Simulation summary

beryllium telluride (Fm-3m, No. 225)
functional: HSE06+D3(BJ)
calculated bandgap energy: 0.00 eV
observed: BeTe (zinc blende, F-43m): band gap = 2.8 eV (300 K, indirect, optical reflection)

In2PN (P-4m2, No. 115), 2 GPa
functional: HSEsol
calculated bandgap energy: 0.00 eV

Th2P2SeS (P21/m, No. 11), 1 GPa
functional: r2SCAN meta-GGA
calculated bandgap energy: 0.00 eV

GaSb3As4 (R3m, No. 160), in the unit cell of GaIn3As4
functional: DFT (PBE)
calculated bandgap energy: 0.00 eV

Sc2InAlN4 (Pmmm, No. 47), 20 GPa
functional: DFT (PBEsol)
calculated bandgap energy: 0.69 eV

vanadium(V) oxide arsenate (P-1, No. 2), ε_biax = +2% in the (001) plane
functional: DFT-LDA
calculated bandgap energy: 1.24 eV

InGaSSe (P3m1, No. 156)
functional: HSE06 hybrid DFT
calculated bandgap energy: 1.35 eV

Pb5As (R32, No. 155), in the unit cell of Pb5Sb
functional: DFT (PBE)
calculated bandgap energy: 0.00 eV

lead(II) tellurite (P21/m, No. 11), under uniaxial strain of +1% in the [010] direction
functional: DFT-LDA
calculated bandgap energy: 2.43 eV

ScTaO4 (P-4m2), on the lattice of LuTaO4
functional: DFT (PBE)
calculated bandgap energy: 2.60 eV

LiPdCd2 (Fm-3m, No. 225), 5 GPa
functional: r2SCAN meta-GGA
calculated bandgap energy: 0.00 eV

zinc-blende boron monophosphide, ε_biax = -3% in the (111) plane
functional: PBE0
calculated bandgap energy: 2.38 eV
observed: unstrained BP (F-43m): band gap = 2.0 eV (300 K)

chalcopyrite BeSnAs2 (I-42d, No. 122), under uniaxial strain of +1% in the [110] direction
functional: DFT-LDA
calculated bandgap energy: 0.52 eV

HfSn2GeO8 (P2/m, No. 10)
functional: r2SCAN meta-GGA
calculated bandgap energy: 1.87 eV

gallium(III) antimonide
functional: PBEsol0
calculated bandgap energy: 0.84 eV
observed: band gap = 0.73 eV (zinc blende, 300 K, direct)

AgAuS (Cmcm)
functional: PBEsol+D3
calculated bandgap energy: 0.00 eV

half-Heusler HfNiSi, ε_biax = -1.5% in the (001) plane
functional: GW (G0W0 from PBE)
calculated bandgap energy: 1.22 eV

Ge7Si3 (R3m, No. 160)
functional: PBE0
calculated bandgap energy: 1.53 eV

Sc3InN4 (C2/m, No. 12)
functional: DFT (PBEsol)
calculated bandgap energy: 0.66 eV

Hf2ZrSnS8 (P2/m, No. 10), (001) in-plane biaxial strain of +3.6%, no out-of-plane cell relaxation
functional: DFT (PBE)
calculated bandgap energy: 0.00 eV

Sr2InVO6 (P4/mmm)
functional: HSE03
calculated bandgap energy: 0.00 eV

MoSSe (P-6m2, No. 187)
functional: r²SCAN+D3(BJ)-ATM
calculated bandgap energy: 0.65 eV
observed: MoSSe (P3m1): optical gap = 1.68 eV (film, 1 layer, photoluminescence)

cadmium(II) telluride, (110) in-plane biaxial strain of +1%, no out-of-plane cell relaxation
functional: GW (G0W0 from PBE)
calculated bandgap energy: 1.35 eV
observed: unstrained CdTe (cubic, F-43m): band gap = 1.44 eV (direct)

elemental selenium (P3121, No. 152), ε_biax = +2% in the (0001) plane
functional: DFT-LDA
calculated bandgap energy: 0.39 eV
observed: unstrained Se (hexagonal selenium, P3121): band gap = 1.8 eV (quoted experimental value)

CdZnGa4O8 (F-43m, No. 216), under uniaxial strain of +1.2% in the [110] direction
functional: DFT (PBEsol)
calculated bandgap energy: 1.93 eV

aluminium nitride, under uniaxial strain of +3.6% in the [11-20] direction
functional: HSE06@PBE
calculated bandgap energy: 5.10 eV
observed: unstrained AlN (P63mc): band gap = 6.0 eV (direct)

LaOI (P4/nmm)
functional: HSE06@PBE
remark: doubtful
calculated bandgap energy: 5.14 eV
observed: band gap = 4.82 eV (powder, diffuse reflectance)

Y3NbO7 (Cmmm), at 20 GPa
functional: HSE06@PBE
calculated bandgap energy: 4.72 eV

W4Se5Te3 (P3m1, No. 156), under uniaxial strain of -1.5% in the [1-100] direction
functional: RPBE
calculated bandgap energy: 0.61 eV

rock-salt stannous sulfide, in the unit cell of PbS
functional: DFT (PBE)
calculated bandgap energy: 0.00 eV
observed: unstrained SnS (Pnma): band gap = 1.08 eV (300 K, optical absorption)

TiSnS3Se (P3m1), -4.5% biaxial strain in the (0001) plane, other dimensions held
functional: PBE+D3(BJ)
calculated bandgap energy: 0.00 eV

NbSiC2 (R3m, No. 160), [1-100]–[11-20] shear strain: +2.25%
functional: DFT (PBEsol)
calculated bandgap energy: 0.00 eV